First-principles data

Ta$_3$C$_2$Si [No. 194], -1% isotropic strain within the (0001) plane; r2SCAN; unit-cell edge length a 3.128 Å; c-axis lattice parameter 17.97 Å; density ρ 12.98 g/cm^3; mean distance to the closest neighbouring atom 2.274 Å; min. C–1NN distance 2.189 Å; maximum first-shell bond length around carbon 2.226 Å
IrSrBaO$_4$ [No. 107], +1.2% isotropic strain within the (001) plane; PBEsol; unit-cell edge length a 3.981 Å; c-axis lattice parameter 12.79 Å; density ρ 7.883 g/cm^3; mean distance to the closest neighbouring atom 2.152 Å; min. Ba–1NN distance 2.494 Å; maximum first-shell bond length around barium 2.829 Å
alpha-gallium oxide [No. 167], under 6 GPa pressure; PBE; unit-cell edge length a 5.013 Å; c-axis lattice parameter 13.46 Å; density ρ 6.375 g/cm^3; mean distance to the closest neighbouring atom 1.933 Å; min. Ga–1NN distance 1.933 Å; maximum first-shell bond length around gallium 2.084 Å [measured: Ga2O3 (alpha, R-3c) at ambient pressure: density 6.44 g/cm³; Ga2O3 (α, R-3c) at ambient pressure: a = 4.98, c = 13.43 Å]
SbTiO3 [Pm-3m], at 4 GPa; PBEsol; unit-cell edge length a 3.871 Å; density ρ 6.228 g/cm^3; mean distance to the closest neighbouring atom 2.096 Å; mean Sb-site bond distance (CN = 12) 2.738 Å
Ir2Cu3Al3 [P-6m2]; PBE; unit-cell edge length a 4.214 Å; c-axis lattice parameter 7.684 Å; density ρ 9.217 g/cm^3; mean distance to the closest neighbouring atom 2.469 Å
BaSnO2 [P4mm], -0.75% biaxial strain in the (001) plane; PBE (remark: doubtful); unit-cell edge length a 4.241 Å; c-axis lattice parameter 4.331 Å
ordered In$_{0.5}$Ga$_{0.5}$N [No. 156], under uniaxial strain of -1.5% in the [1$\bar{1}$00] direction; PBE; unit-cell edge length a 3.365 Å; c-axis lattice parameter 5.577 Å; density ρ 6.391 g/cm^3; mean distance to the closest neighbouring atom 2.011 Å; min. N–1NN distance 1.944 Å; maximum first-shell bond length around nitrogen 2.196 Å
VAg$_4$O$_4$ [No. 82]; PBEsol; unit-cell edge length a 7.799 Å; c-axis lattice parameter 4.242 Å; density ρ 7.033 g/cm^3; mean distance to the closest neighbouring atom 1.954 Å; min. Ag–1NN distance 2.235 Å; maximum first-shell bond length around silver 2.388 Å
ZrPtGe [F-43m], at 2 GPa; PBEsol; unit-cell edge length a 6.109 Å; density ρ 10.46 g/cm^3; mean distance to the closest neighbouring atom 2.645 Å; min. Zr–1NN distance 2.645 Å; maximum first-shell bond length around zirconium 2.645 Å; volume change -1.212 %
LiAsBr$_4$ [No. 12]; PBE+D3(BJ); unit-cell edge length a 12.63 Å; unit-cell edge length b 3.798 Å; c-axis lattice parameter 6.636 Å; density ρ 4.236 g/cm^3; mean distance to the closest neighbouring atom 2.658 Å; angle between the a and c axes of the conventional cell 98.63 °
InGa$_2$N$_3$ [No. 164], under uniaxial strain of +1% in the [11$\bar{2}$0] direction; PBE; unit-cell edge length a 3.124 Å; c-axis lattice parameter 7.684 Å; density ρ 7.524 g/cm^3; mean distance to the closest neighbouring atom 2.168 Å; min. In–1NN distance 2.308 Å; maximum first-shell bond length around indium 2.312 Å
Mn$_{23}$B$_3$C$_3$ [No. 160]; PBE; unit-cell edge length a 7.379 Å; c-axis lattice parameter 18.07 Å
ThCr2Si2-type Ni$_2$BaAs$_2$, under uniaxial strain of -1.5% in the [001] direction; PBEsol; unit-cell edge length a 4.073 Å; c-axis lattice parameter 11.58 Å; density ρ 6.994 g/cm^3; mean distance to the closest neighbouring atom 2.539 Å; min. Ni–1NN distance 2.330 Å; maximum first-shell bond length around nickel 2.330 Å [measured: unstrained Ni2BaAs2 (I4/mmm): a = 4.112, c = 11.54 Å]
Mn$_2$PCl [No. 156]; PBEsol (remark: not the ground state); unit-cell edge length a 3.159 Å; c-axis lattice parameter 7.471 Å; density ρ 4.533 g/cm^3; mean distance to the closest neighbouring atom 2.251 Å
MnS [R-3m], +1.5% biaxial strain in the (10-10) plane; PBEsol; unit-cell edge length a 3.557 Å; c-axis lattice parameter 8.782 Å; density ρ 4.447 g/cm^3; mean distance to the closest neighbouring atom 2.517 Å; min. S–1NN distance 2.517 Å; maximum first-shell bond length around sulfur 2.541 Å [measured: unstrained MnS (Fm-3m): density 4 g/cm³]
Ca$_3$AsCl$_3$ [No. 221]; PBEsol; unit-cell edge length a 5.692 Å; density ρ 2.715 g/cm^3; mean distance to the closest neighbouring atom 2.846 Å [measured: a = 5.76 Å]
GeBi4Te7 [P-3m1], -1.5% biaxial strain in the (0001) plane; rev-vdW-DF2; unit-cell edge length a 4.329 Å; c-axis lattice parameter 24.49 Å; density ρ 7.527 g/cm^3; mean distance to the closest neighbouring atom 3.068 Å; min. Ge–1NN distance 3.007 Å; maximum first-shell bond length around germanium 3.007 Å [measured: unstrained GeBi4Te7 (P-3m1): a = 4.36, c = 23.92 Å (powder XRD); unstrained GeBi4Te7 (hexagonal, P-3m1): density 7.61 g/cm³]
1T-hafnium diselenide [No. 164], +0.8% isotropic strain within the (0001) plane; PBE+D3(BJ); unit-cell edge length a 3.745 Å; c-axis lattice parameter 6.059 Å; density ρ 7.591 g/cm^3; mean distance to the closest neighbouring atom 2.673 Å; min. Hf–1NN distance 2.673 Å; maximum first-shell bond length around hafnium 2.673 Å [measured: unstrained HfSe2 (P-3m1): density 7.46 g/cm³; unstrained HfSe2 (hexagonal, P-3m1): a = 3.745, c = 6.16 Å]
In$_4$PN$_3$ [No. 215]; LDA; unit-cell edge length a 5.161 Å; density ρ 6.429 g/cm^3; mean distance to the closest neighbouring atom 2.211 Å
WMoTe4 [P-6m2], -1.5% biaxial strain in the (0001) plane; rev-vdW-DF2; unit-cell edge length a 3.482 Å; c-axis lattice parameter 14.20 Å; density ρ 8.803 g/cm^3; mean distance to the closest neighbouring atom 2.725 Å; min. Mo–1NN distance 2.722 Å; maximum first-shell bond length around molybdenum 2.722 Å
Zr2CoAg [Amm2, #38], -1.5% biaxial strain in the (010) plane; PBE; unit-cell edge length a 4.178 Å; unit-cell edge length b 3.403 Å; c-axis lattice parameter 10.39 Å; density ρ 7.851 g/cm^3; mean distance to the closest neighbouring atom 2.633 Å; min. Ag–1NN distance 2.763 Å
Ga$_2$Y [No. 191], under uniaxial strain of +3% in the [0001] direction; r2SCAN; unit-cell edge length a 4.159 Å; c-axis lattice parameter 4.265 Å; density ρ 5.935 g/cm^3; mean distance to the closest neighbouring atom 2.671 Å; min. Ga–1NN distance 2.401 Å; maximum first-shell bond length around gallium 2.401 Å [measured: unstrained Ga2Y (P6/mmm): a = 4.197, c = 4.094 Å (polycrystal, powder X-ray diffraction)]
Sn$_3$Co$_3$Si [No. 8], -1% isotropic strain within the (001) plane; r2SCAN; unit-cell edge length a 12.06 Å; unit-cell edge length b 3.760 Å; c-axis lattice parameter 5.468 Å; density ρ 8.060 g/cm^3; mean distance to the closest neighbouring atom 2.387 Å; min. Co–1NN distance 2.263 Å
V$_2$TlNdO$_8$ [No. 126]; PBE+U; unit-cell edge length a 5.607 Å; c-axis lattice parameter 9.711 Å